Calculated properties

zinc-blende Si₀.₅Ge₀.₅ / RPBE / GH 55.89 GPa / Young's modulus (Voigt–Reuss–Hill average) 132.5 GPa / elastic tensor component C44 67.45 GPa / ν (Hill average) 0.186 / empirical-model Hv 8.440 GPa
ferroelectric LiNbO₃, (10-10) plane strained biaxially by +2.4% / DFT (PBEsol) / cell parameter along the c axis 14.15 Å / density 4.521 g/cm^3 / average nearest-neighbor distance ⟨dNN⟩ 1.918 Å / min. O–1NN distance 1.868 Å / maximum first-shell bond length around oxygen 2.302 Å / ε⊥ (normal to the (10-10) plane) -1.432 %; vs observed: unstrained LiNbO3 (trigonal R3c): a = 5.147, c = 13.856 Å (298 K); unstrained LiNbO3 (trigonal, R3c): density 4.64 g/cm³ (X-ray density)
Al₃NAs₂ in I-4m2, No. 119 / DFT (PBEsol) / E_f -0.49 eV atom⁻¹
vaesite (NiS₂) / DFT (r2SCAN) / cell volume per atom 14.6 Å3/atom; vs observed: volume 15.32 Å³/atom (295 K, diffraction)
Cs₂LiLuCl₆ in Fm-3m, No. 225 / DFT (PBE) / static dielectric constant ε0 15.3
NiFe in I41/amd / LAK / net magnetic moment μ 1.87 μB/atom; vs observed: Fe0.5Ni0.5 (alloy, Fm-3m): saturation moment per atom 1.56 μB (single crystal, 300 K, disordered, volume magnetization)
ordered Hf₀.₅Zr₀.₅O₂ in I-4m2, No. 119 / DFT (LDA) / average nearest-neighbor distance ⟨dNN⟩ 2.044 Å / length of lattice vector a 3.960 Å / cell parameter along the c axis 10.50 Å / mean distance d_avg of the 6 nearest atoms from the Zr site 2.079 Å
ordered In₀.₅Ga₀.₅P in P3m1, No. 156, (0001) plane strained biaxially by -1.6% / GFN1-xTB (tight binding) / softest optical mode frequency at q = 0 (negative if unstable) 52.26 1/cm
LiTi₂Cr₆O₁₃ in R-3, No. 148 / PBE+U / E_f -2.54 eV atom⁻¹
Sc₂Ti₂O₇ in C2/m, No. 12, under uniaxial strain of +0.75% in the [100] direction / DFT (PBEsol) (remark: doubtful) / hole conductivity effective mass (directional harmonic mean) 1.366 m₀
layered LiNbO₂, under uniaxial strain of -3.6% in the [0001] direction / DFT (LDA) / theoretical direct band gap 1.593 eV
ordered Sr₀.₅Ca₀.₅S₀.₅Te₀.₅ in R3m, No. 160, under uniaxial strain of -1% in the [0001] direction / HSE06@PBE / theoretical energy gap 2.46 eV
BiOI in Pnma / PBEsol+D3 / cell volume per atom 24.4 Å3/atom; vs observed: BiOI (P4/nmm): volume 24.16 Å³/atom (diffraction)
ordered Sn₀.₂₅Si₀.₂₅Ge₀.₅ in I-42d, No. 122, under uniaxial strain of +1% in the [001] direction / GFN1-xTB (tight binding) / softest optical mode frequency at q = 0 (negative if unstable) 42.28 1/cm
B1 NaF / DFT (r2SCAN) / theoretical energy gap 7.14 eV; vs observed: band gap 12.0 eV (298 K, approximate value)
ordered Mg₀.₂₅Cd₀.₂₅Zn₀.₅S in P3m1, No. 156, (0001) plane strained biaxially by +1.5% / DFT (r2SCAN) / hole conductivity effective mass (directional harmonic mean) 0.584 m₀ / ΔE vs. the undeformed cell 3.564 meV per atom / direction-averaged in-plane stress σip (positive for tension) 1.718 GPa